DFT results

Crystal	Space group	Theory	Remark	Result	measured
LaAcS3	Pnma	hybrid DFT (HSE06)	-	computed minimum vertical gap between the valence and conduction bands 1.94 eV	-
low-temperature orthorhombic La2CuO4	-	r2SCAN+rVV10	-	formation energy per atom -2.91 eV per atom	-
MgZrGe	P4/nmm	DFT (r2SCAN)	-	magnetic moment per atom 0.00 μB/atom	-
NaNi3BiS2	R-3m	r2SCAN+rVV10	-	magnetic moment per atom 0.00 μB/atom	-
AgAuP3	C2/m	hybrid DFT (HSE06)	-	computed minimum vertical gap between the valence and conduction bands 1.44 eV	-
LuHfBi	I4/mmm	DFT (r2SCAN)	-	V/N 25.1 Å³/atom	-
TiAl	Pmma	DFT (r2SCAN)	-	magnetic moment per atom 0.00 μB/atom	-
SrCoF6	R-3	DFT (r2SCAN)	-	computed minimum vertical gap between the valence and conduction bands 1.08 eV	-
LiGeBO3	P-1	hybrid DFT (HSE06)	-	computed energy gap 4.25 eV	-
Rb2AgInBr6	I4/m	G0W0 with the Wannier-Mott model (from r2SCAN)	-	lowest direct exciton energy (G0W0+BSE) 2.08 eV	-
CaPt6B3	P-6m2	DFT (r2SCAN)	-	V/N 15.6 Å³/atom	-
La2LuFeO6	Cmc21	DFT (r2SCAN)	-	V/N 14.7 Å³/atom	-
NaBaTaReO6	F-43m	DFT (r2SCAN)	-	magnetic moment per atom 0.00 μB/atom	-
K2Ag2GeSe4	P2/c	hybrid DFT (HSE06)	-	computed energy gap 2.04 eV	K2Ag2GeSe4 (orthorhombic): band gap 2.0 eV
PbTaO4	P2/c	r2SCAN+rVV10	-	V/N 13.4 Å³/atom	-
Ba4Mg3(CO3)6(C2O4)	C2	PBE0	-	V/N 12.6 Å³/atom	-
Pt5Si2	R-3m	DFT (r2SCAN)	-	magnetic moment per atom 0.00 μB/atom	-
IrSbSe	Pca2_1	r2SCAN+rVV10	-	formation energy per atom -0.55 eV per atom	-
Li3VO4	Cmcm	PET-MAD, harmonic (on a structure that the potential relaxed and DFT didn't)	-	wavenumber of the lowest-lying q = 0 optical phonon computed with an ML potential (negative for an unstable mode) 98 cm-1; MLIP highest zone-center phonon frequency without the non-analytical correction 846 cm-1; minimum phonon frequency over cell-doubling q-points with a machine-learned interatomic potential (negative values denote imaginary frequencies) 89 cm-1; most negative phonon frequency (MLIP, 0 if no imaginary modes) 0 cm-1; maximum phonon frequency (machine-learning potential) 917 cm-1; first moment of the normalised phonon DOS from a machine-learned potential 419 cm-1	Li3VO4 (Pmn21): highest zone-centre phonon 884 cm⁻¹ (powder, infrared absorption)
BaCo3Al2O7	Cm	r2SCAN+U	-	maximum local magnetic moment 2.60 Bohr magnetons; volume magnetization μ0M 0.22 T; lowest energy among non-FM spin configurations, referenced to FM -35.3 meV per magnetic atom	-
PaNF2	Cmcm	hybrid DFT (HSE06)	-	computed energy gap 3.75 eV	-
Li2MnSiO4	Pmn2_1	a Pourbaix diagram (r2SCAN+U, with tabulated energies of ions and oxides)	-	highest atomic fraction in aqueous or gaseous species (excluding O and H atoms) at pH 0 over the potential range 1.23 to 1.8 V 100 %; volume of oxygen-bearing solid products relative to the original volume at the maximum Pourbaix decomposition energy (pH 0, 1.23 to 1.8 V) 0.0; max. ΔG_pbx (pH 0, 1.23 to 1.8 V) 0.59 eV per atom	-
Nd2O2S	P-3m1	DFT-PBE	4f moments left out	magnetic moment per atom 0.00 μB/atom	-
Cs3SbBr6	Fm-3m	hybrid DFT (HSE06)	-	computed minimum vertical gap between the valence and conduction bands 3.57 eV	-